GGA-PBEsol gives rock-salt MgSe [Fm-3m] a ν_VRH of 0.222, a longitudinal wave speed c_L in a polycrystal of 5.428 km/s, an aggregate shear-wave velocity V_S of 3.245 km/s and a Θ_D (elastic) of 392.5 K.
GGA-PBE predicts that CsPbF3 [Amm2] has a cell volume per atom of 23.2 Å^3/atom. In experiments on CsPbF3 (Pm-3m), the volume is 21.77 Å³/atom (diffraction).
GGA-PBE gives NaTl-type NaIn an enthalpy of formation of -0.15 eV per atom.
GGA-PBE predicts that tetragonal Hf4ZnSi [#97] (+1% uniaxial strain along [110]) has a theoretical band gap of 0.00 eV.
GGA-PBE gives orthorhombic Au4PbSnP4 [#38] a density of states at the Fermi level of 0.345 states/eV per atom.
MACE-MPA-0+D3(BJ) (machine-learned potential) gives rhombohedral AsSbSe2Te [#160] a bulk modulus of 42 GPa.
GGA-PBEsol gives GeSi3O8 [Cmmm] (+0.8% biaxial strain in the (001) plane) an electron band mass of 0.41 m₀.
GGA-PBEsol predicts that tetragonal Sc2InAlN4 [#119] (+0.8% biaxial strain in the (100) plane) has a wavenumber of the lowest-lying optical phonon at the Brillouin zone centre (negative if imaginary) of -150.7 cm⁻¹, a mean clamped-ion dielectric constant of 8.656 and a n_avg (long-wavelength limit, mean over directions) of 2.942.
GGA-PBE gives AlBP2 [P3m1] (-2% biaxial strain in the (0001) plane) (remark: doubtful) an electron band mass of 0.39 m₀.
r²SCAN predicts that 211 MAX phase Zr2CAl has a N(E) within ~0.2 eV of E_F of 0.303 states/eV per atom.
GW (G0W0 from PBE) predicts that wurtzite MgO [#186] (+0.75% biaxial strain in the (0001) plane) has a theoretical lowest direct bandgap of 5.458 eV. As measured, unstrained MgO (rock-salt, Fm-3m) has a band gap of 7.8 eV (approximate).
r²SCAN predicts that a 2D slab of WSe2 (-1.2% biaxial strain in its plane) has a valence band maximum below the vacuum level of 5.12 eV.